First-principles data

K$_{2}$TeCl$_{4}$I$_{2}$ in I4/m, tetragonal
functional: r2SCAN
calculated min. direct gap: 2.458 eV

In2GaAlP4 in R3m, on the lattice of In2GaAlAs4
functional: HSE03
calculated min. direct gap: 1.026 eV

CdPb$_{4}$Te$_{2}$Se$_{3}$ in Cm, monoclinic
functional: MGGAC
calculated min. direct gap: 1.339 eV

RbTlCu2H4 in F-43m, on the lattice of RbKCu2H4
functional: r2SCAN
calculated min. direct gap: 1.645 eV

SrZrTeO6 in P312, at 6 GPa
functional: HSE06
calculated min. direct gap: 4.804 eV
median photon energy hν for optical transitions: 11.57 eV

RbMoO$_{3}$Cl in P2$_{1}$/m, monoclinic, at the lattice parameters of RbUO$_{3}$Cl
functional: PBEsol
calculated min. direct gap: 1.574 eV

ScInAl2N4 in Cmmm
functional: r2SCAN
calculated min. direct gap: 3.042 eV

ordered Sn$_{0.0625}$Ge$_{0.75}$Si$_{0.1875}$ in Pm, monoclinic
functional: LDA
calculated min. direct gap: 0.182 eV

Pb$_{2}$Cd$_{4}$SSe$_{5}$ in P3m1, trigonal
functional: LDA
calculated min. direct gap: 0.942 eV

Rb$_{2}$TeBr$_{2}$Cl$_{2}$I$_{2}$ in C2/m, monoclinic, ε_[010] = -1.5%, uniaxial
functional: HSE06
calculated min. direct gap: 2.838 eV
orientationally averaged effective hole mass (harmonic average): 1.280 m_0
elastic strain energy: 0.274 meV/atom
σ (uniaxial, tension positive): -0.130 GPa

Al$_{7}$P$_{6}$Sb in Cm, monoclinic, at p = 2 GPa
functional: HSE06
calculated min. direct gap: 1.129 eV

Pb$_{7}$SnS$_{6}$Se$_{2}$ in P2/m, monoclinic
functional: PBE0
remark: doubtful: the k-points may have missed a band edge, or a crossing of bands
calculated min. direct gap: 1.190 eV

RbSrRhF$_{6}$ in F$\bar{4}$3m, cubic
functional: HSE06
calculated min. direct gap: 4.707 eV

kyanite (Al2SiO5) in P-1, -1.2% biaxial strain in the (100) plane
functional: HSEsol
calculated min. direct gap: 7.915 eV
lab value: unstrained Al2SiO5 (kyanite, P-1): band gap 9.4 eV (300 K, normal-incidence specular reflectance)

Al$_{2}$Si$_{2}$P$_{3}$Br$_{3}$, 2D sheet
functional: HSE06
calculated min. direct gap: 3.382 eV

Sn$_{3}$Bi$_{6}$Te$_{11}$Se in Cm, monoclinic
functional: LAK
calculated min. direct gap: 0.837 eV

PbSnSe2 in P21/m
functional: evGW@r²SCAN
calculated min. direct gap: 0.923 eV

La$_{3}$SO$_{3}$ in R$\bar{3}$, rhombohedral
functional: HSE06
calculated min. direct gap: 1.079 eV

Na$_{6}$GeSO$_{8}$ in I4$_{1}$/amd, tetragonal
functional: r2SCAN
calculated min. direct gap: 3.270 eV

Sr$_{5}$Bi$_{2}$OTe in P4/mmm, tetragonal, at p = 3 GPa
functional: DD-PBE0
calculated min. direct gap: 1.091 eV

CaSnO3 in R-3, +1.5% shear strain between [0001] and [1-100]
functional: HSE06
calculated min. direct gap: 5.102 eV
elastic strain energy: 0.555 meV/atom
τ$_{shear}$: 0.883 GPa

K2PdF6 in Fm-3m
functional: DD-PBE0
calculated min. direct gap: 7.827 eV

Mo$_{2}$VReTe$_{8}$ in Imm2, orthorhombic
functional: GW (G₀W₀@r²SCAN)
calculated min. direct gap: 1.086 eV

Li$_{3}$BiO$_{4}$ in I$\bar{4}$3m, cubic
functional: MGGAC
calculated min. direct gap: 2.272 eV

CuNbO$_{3}$ in P2$_{1}$/c, monoclinic
functional: HLE16
calculated min. direct gap: 0.997 eV
lab value: CuNbO3 (C2/m): smallest direct gap 2.09 eV (powder, diffuse reflectance)

Cu2InGaS4 in I-42m, at 6 GPa
functional: HSE06
calculated min. direct gap: 1.735 eV
orientationally averaged effective hole mass (harmonic average): 0.428 m_0

K$_{2}$TeBr$_{4}$I$_{2}$ in C2/m, monoclinic, biaxial ε$_{∥}$ = -1%, (010) plane
functional: HSEsol
calculated min. direct gap: 2.725 eV

Ag2POF5 in Imm2, on the lattice of Ag2AsOF5
functional: AM05
calculated min. direct gap: 2.047 eV

RbKH$_{2}$I$_{4}$ in I422, tetragonal, ε_[100] = +3%, uniaxial
functional: HSE06
calculated min. direct gap: 4.647 eV
elastic strain energy: 1.270 meV/atom
σ (uniaxial, tension positive): 0.310 GPa

C$_{9}$H$_{9}$NO$_{2}$ in P$\bar{1}$, triclinic, +2.4% (001) biaxial strain, out-of-plane dimension fixed
functional: HSE06+D3
calculated min. direct gap: 4.170 eV
elastic strain energy: 0.336 meV/atom
average in-plane normal stress (+ tensile, − compressive): 0.613 GPa

KAg$_{2}$PCl$_{6}$ in R3, rhombohedral, +3% (0001) biaxial strain, out-of-plane dimension fixed
functional: r²SCAN50
calculated min. direct gap: 6.807 eV

NbSe$_{2}$Cl$_{2}$, 2D sheet
functional: GLLB-SC
calculated min. direct gap: 2.189 eV